Computed values

- beta-FeB [Pnma, no. 62]: AM05 lattice constant a 5.287 Å, lattice constant b 2.938 Å, c-axis lattice parameter 3.952 Å; vs experiment: a = 5.505 Å (powder XRD, on the paper's own axes)